Simulation summary

vdW-DF2 predicts that Al3As3Ga3PSb2 (space group Cm, monoclinic) has a heat of formation of -0.41 eV/atom.
mBJ gives O substituting for F in alpha-AlF3 (space group R-3c) (1 in 24) a total spin magnetic moment of the cell of 1 Bohr magnetons and a largest on-site spin moment of 0.794 Bohr magnetons.
mBEEF gives Ni-site Zn in NiPt3Si4Zr2 (space group P-4m2, tetragonal) (1 in 4) (remark: doubtful: it includes the strain energy of another functional's geometry) a substitution energy E_sub of 1.10 eV.
r2SCAN+D3(BJ) gives CdSe12Ta5 (space group Cm, monoclinic) (middle pair) a near-Fermi-level density of states (DOS, window half-width ≈ 0.4 eV) of 0.483 states/eV per atom.
BEEF-vdW gives N-site O in BHf4N2 (space group Cmcm, orthorhombic) (1 in 12) a near-Fermi-level density of states (DOS, window half-width ≈ 0.4 eV) of 0.367 states/eV per atom.
r²SCAN predicts that Ga-site Si (next to 4 Cu, 9 Ga and 1 Sc) in Cu5Ga7Sc (space group Cm, monoclinic) (1 in 14) has a unit-cell parameter a of 9.776 angstrom, a b lattice parameter of 8.723 angstrom, a c lattice constant of 5.121 angstrom, an average distance from the dopant site to its 14 nearest neighbors of 2.879 angstrom and a ΔV_atom/V_atom of -0.194 %.
HSE06 gives the neutral Ti vacancy (site 1 of 3) in C8Si5Ti3 (space group Pm, monoclinic) (32-atom cell) a computed largest Eg near the Fermi energy of 0.811 eV and a computed E_LUMO − E_HOMO of 0.811 eV.
LDA gives the (110) surface of CsKPdH2 (space group I4mm) (12.0 Å film) a CBM depth below vacuum of 2.08 eV.
r²SCAN gives the ordered Cd0.75Zn0.25S0.75Te0.25 (11-20) surface (space group R3m, rhombohedral) (8.3 Å film) a CBM depth below vacuum of 4.35 eV.
r²SCAN gives a neutral H interstitial defect in ordered Ba0.5Sr1.5Zn (space group C2/m, monoclinic) (36-atom cell) a maximum atomic displacement in the host lattice of 0.214 angstrom.
r²SCAN predicts that W-site Zr in tetragonal BaO4W (1 in 8) has a unit-cell parameter a of 5.676 angstrom, a c lattice constant of 12.62 angstrom, an average distance from the dopant site to its 4 nearest neighbors of 1.973 angstrom and a ΔV_atom/V_atom of 0.673 %.
PBEsol gives the Cl6ErNa3 (010) surface (space group P21/c, monoclinic) (7.3 Å film) a total magnetic moment per atom of 0.30 μ_B/atom.
PBEsol predicts that BaGe2YZn2 (space group P-3m1, trigonal) has a heat of formation of -0.61 eV/atom.
TM gives a neutral Pt-on-Sn antisite (9-fold site) in BaPtSn3 (space group I4mm) (25-atom cell, from the pure elements) (remark: doubtful: it includes the strain energy of another functional's geometry) a defect formation energy of 0.44 eV.
r2SCAN+SOC predicts that Al2AuBaGe (space group I4mm, tetragonal) has a near-Fermi-level density of states (DOS, window half-width ≈ 0.4 eV) of 0.294 states/eV per atom.
PBEsol gives Ag-site Se in orthorhombic AgCNS (space group Pnnm, orthorhombic) (1 in 8) a computed largest Eg near the Fermi energy of 2.086 eV and a computed E_LUMO − E_HOMO of 0.048 eV. When AgCNS (C2/c) is measured, the band gap is 3.4 eV (powder, nanostructure, diffuse reflectance).
B3LYP gives CaCu3Ge2O12Si2 (space group C2/m, monoclinic) a modulus of rigidity (Hill average) of 152.2 GPa, an aggregate Young's modulus Y (VRH) of 376.2 GPa, a largest on-site spin moment of 0.726 Bohr magnetons, a formation energy referenced to the Im-3 phases of CaCu3Ge4O12 and CaCu3Si4O12 of 8.281 meV atom⁻¹, a polycrystalline Poisson's ratio ν (Hill average) of 0.236 and a longitudinal sound velocity vl (polycrystalline) of 8.786 km s⁻¹.
LDA gives Mo-site In (site 2 of 2) in Mo2O9Zn3 (space group P21/m, monoclinic) (1 in 4) a total spin magnetic moment of the cell of 2.917 Bohr magnetons and a largest on-site spin moment of 0.434 Bohr magnetons.
PBEsol predicts that the Co2PdSi2 (100) surface (space group P4/mbm, tetragonal) (13.2 Å film) has a work function of 4.91 eV.
rev-vdW-DF2 gives Ga-site Hg in Ga2OTi3 (space group P4132, cubic) (1 in 8) (remark: doubtful: it includes the strain energy of another functional's geometry) a substitution energy E_sub of 1.11 eV.
HSE06 predicts that ordered Ga0.5Al0.5As0.5Sb0.5 (space group Pmc21, orthorhombic) has a computed VBM–CBM gap of 0.89 eV.
r²SCAN gives Sb-site Sn in CNb2Sb (space group R-3m, rhombohedral) (1 in 13) a unit-cell parameter a of 3.310 angstrom, a c lattice constant of 20.38 angstrom, an average distance from the dopant site to its 12 nearest neighbors of 3.140 angstrom and a ΔV_atom/V_atom of -0.200 %.
rev-vdW-DF2 gives Nb3V2N5 (space group Cm) (remark: doubtful: it includes the strain energy of another functional's geometry) a heat of formation of -1.32 eV/atom.
r2SCAN+rVV10 predicts that the neutral Sr vacancy in Ge2NiSr (space group R-3m, rhombohedral) (32-atom cell) has a near-Fermi-level density of states (DOS, window half-width ≈ 0.4 eV) of 0.388 states/eV per atom.
HLE16 predicts that Lu substituting for Er in Rb2NaErF6 (space group Fm-3m) (1 in 4) has a total spin magnetic moment of the cell of 9 Bohr magnetons and a largest on-site spin moment of 2.582 Bohr magnetons.
HSE06+BSE predicts that the (110) surface of AgBSe2 (space group I-42d) (4.0 Å film) has a lowest direct exciton binding energy of 1.236 eV and a lowest dipole-allowed exciton energy of 2.213 eV.
LDA gives Ta substituting for W (next to 6 Ti and 8 W) in Ti2W5 (space group R-3m) (20% Ta) a near-Fermi-level density of states (DOS, window half-width ≈ 0.4 eV) of 0.958 states/eV per atom.
HSE06 predicts that a neutral Sb vacancy in K2Pb2AsSb (space group P3m1) (24-atom cell) (remark: doubtful: the moment doesn't fit the electron count, so bands are partly filled on this k-mesh) has a total spin magnetic moment of the cell of 0.502 Bohr magnetons and a largest on-site spin moment of 0.040 Bohr magnetons.
MS-PBEl gives Zr4CoNi3Si4 (space group Pm) a near-Fermi-level density of states (DOS, window half-width ≈ 0.4 eV) of 0.567 states/eV per atom.
MGGAC gives a film, in (001) orientation, of Pd4W (about 8 Å thick) a near-Fermi-level density of states (DOS, window half-width ≈ 0.2 eV) of 0.792 states/eV per atom.
AK13 predicts that ScInGaCrO6 (space group R3) has a hole effective mass mh* harmonically averaged over directions of 4.546 m0 and a largest on-site spin moment of 2.936 Bohr magnetons.
RS-DDH gives Ag substituting for Au in Fr4AuBr3 (space group Cmmm) (1 in 4) a computed largest Eg near the Fermi energy of 3.794 eV and a computed E_LUMO − E_HOMO of 3.794 eV.